First-principles data

- Ta₂NbWO₈ (P1̄): DFT-r2SCAN density 9.174 g/cm³, mean distance to the nearest neighbour 1.993 Å, lattice constant a 4.955 Å, lattice constant b 5.644 Å, lattice constant c 5.705 Å, mean distance from Nb to its 6 nearest neighbours 2.071 Å
- Ga₂AlSbAs₂(100) surface (Imm2), film thickness 8.3 Å: PET-OMat-S (machine-learned potential) surface energy 0.5 J/m²
- GaP (gallium phosphide): DFT-PBEsol volume 20 Å³ per atom [experimental value: volume = 20.24 Å³/atom (diffraction)]
- YTiO₃ (R3c): DFT-PBE density of states within about 0.4 eV of the Fermi level 0.417 states/eV per atom, largest spin moment on one atom 0.717 μB, energy of mixing from Y2O3 and Ti2O3 in the R-3c structure 36.51 meV/atom [experimental value: YTiO3 (Pnma): ordered moment = 0.77 μB (powder, for Ti, low temperature, neutron diffraction)]
- TiReFeCo(110) surface (P4mm), film thickness 6.2 Å: DFT (LDA) (remark: doubtful) net magnetic moment 0.4 μB per atom
- LiH (lithium hydride) (Fm3̄m), (110) surface, film thickness 14.2 Å: DFT (LDA) (remark: doubtful: it includes the strain energy of another functional's geometry) surface energy 0.9 J/m²
- SnZnTe₂ (R3m): MACE-MPA-0+D3(BJ) (machine-learned potential) shear modulus (Hill average) 13.03 GPa, Young's modulus (Hill average) 33.85 GPa, elastic constant C11 55.61 GPa, elastic constant C12 26.19 GPa, elastic constant C13 12.51 GPa, elastic constant C33 44.56 GPa
- Sn₃S₅Se (P3m1): PBE+D3(BJ) calculated widest gap near the Fermi level 0.773 eV, calculated gap between filled and empty levels 0.773 eV
- In3Al3Sb2P2As2 (Cm): DFT-PBEsol hole mass (harmonic mean over directions) 0.174 m_e, energy of mixing from In3Al3P4As2 and In3Al3Sb4As2 in the Cm structure 5.042 meV/atom
- In₂GaAl₂P₅ (Cm): HSE06@PBE calculated widest gap near the Fermi level 2.135 eV, calculated gap between filled and empty levels 2.135 eV
- ReSTe (I4̄m2): DFT-PBE lattice constant a 7.200 Å, lattice constant c 10.18 Å
- Ni₂CuInSb (P3m1), neutral C at an interstitial site, 30-atom cell, μ_i = μ_i(pure element): DFT-PBEsol (remark: doubtful) formation energy 2.9 eV
- AuInO₂ (R3̄m), neutral Au on the In site, 28-atom cell, μ_i = μ_i(pure element): DFT (LDA) (remark: doubtful: it includes the strain energy of another functional's geometry) formation energy 5.1 eV
- Bi₂Se₃ (bismuth selenide) (Pnma), (100) surface, film thickness 11.7 Å: DFT (LDA) (remark: doubtful: it includes the strain energy of another functional's geometry) surface energy 0.2 J/m²
- MnCl₃ (manganese(III) chloride) (P3₂12), two-dimensional crystal, 1L: r²SCAN+rVV10 (remark: not the ground state) electron affinity 6.4 eV
- Zn₂InAl₂GaO₈ (Cm): MACE-MPA-0+D3(BJ) (machine-learned potential) volume 11 Å³ per atom
- LuNi₂B₂C (lutetium nickel borocarbide) (I4/mmm), (100) surface, film thickness 3.5 Å: DFT-PBE calculated band gap 0.0 eV [experimental value: bulk LuNi2B2C (I4/mmm): band gap = 0 eV (a metal, no gap)]
- NbVN₂ (P3m1): DFT-PBEsol formation energy -1.0 eV per atom
- InY₂AlN₄(112̄0) surface (P3m1), film thickness 3.6 Å: DFT-PBEsol mean distance to the nearest neighbour 1.990 Å, distance between the film's outermost nuclei 2.106 Å, shortest distance between two atoms 1.812 Å
- Ti2S3Se (P3m1), neutral Ti vacancy (next to 6 S), 24-atom cell, from the pure elements: r²SCAN+rVV10 (remark: doubtful: it includes the strain energy of another functional's geometry) formation energy 6.1 eV
- 2H-MoTe2 (P63/mmc), S substituting for Te, 1 in 16: rev-vdW-DF2 substitution energy -1.0 eV
- YSc3In2N6 (Pmm2), neutral Sc-on-In antisite (site 2 of 2), 24-atom cell, from the pure elements: DFT-PBEsol formation energy -4.6 eV
- BiCuSeO(100) surface (P4/nmm), film thickness 3.9 Å: DFT (LDA) ionization potential 4.1 eV
- α-quartz SiO2 (P3221), (0001) surface, 7.3 Å film: HSE06@PBE ionization potential 9.8 eV [experimental value: SiO2 (amorphous): ionisation energy = 9.4 eV]
- CdNi₂Br₆ (C2/m), two-dimensional crystal, 1L: DFT (LDA) calculated band gap 0.7 eV
- alpha-copper indium diselenide(110) surface, film thickness 10.2 Å: DFT-PBE ionization potential 4.8 eV [experimental value: CuInSe2 (I-42d): ionisation energy = 5.65 eV (single crystal, (011) face, photoelectron spectroscopy)]
- Sr₃CrN₃(0001) surface (P6₃/m), film thickness 5.2 Å: DFT-r2SCAN surface energy 0.7 J/m²
- t-hafnium oxide(100) surface, film thickness 8.9 Å: DFT-PBE (remark: doubtful: it includes the strain energy of another functional's geometry) surface energy 1.4 J/m²
- Sn₃CGe₂ (P3m1), Al at the Sn position (next to 4 Ge), 1 out of 12: MACE-MPA-0 (machine-learned potential) substitution energy -0.1 eV
- Sc₂CN (P4/mmm): DFT (LDA) density of states within about 0.4 eV of the Fermi level 0.419 states/eV per atom, energy of mixing from ScN and ScC in the Fm-3m structure 32.46 meV/atom
- ThCr₄Al₈ (I4/mmm), neutral Th on the Al site (12-fold site), 26-atom simulation cell: DFT-PBEsol density of states within about 0.4 eV of the Fermi level 0.754 states/eV per atom, net spin moment of the cell 0.000 μB, largest spin moment on one atom 0.000 μB
- Cd₈Te₆SeS (F4̄3m): PET-OMAD-S (machine-learned potential) shear modulus (Hill average) 12.64 GPa, Young's modulus (Hill average) 34.50 GPa, highest zone-centre vibration of the computed cell 231.8 cm⁻¹, energy of mixing from Cd4Te3Se and Cd4Te3S in the P-43m structure 0.553 meV/atom, Poisson's ratio (Hill average) 0.365, longitudinal speed of sound in a polycrystal 3.222 km/s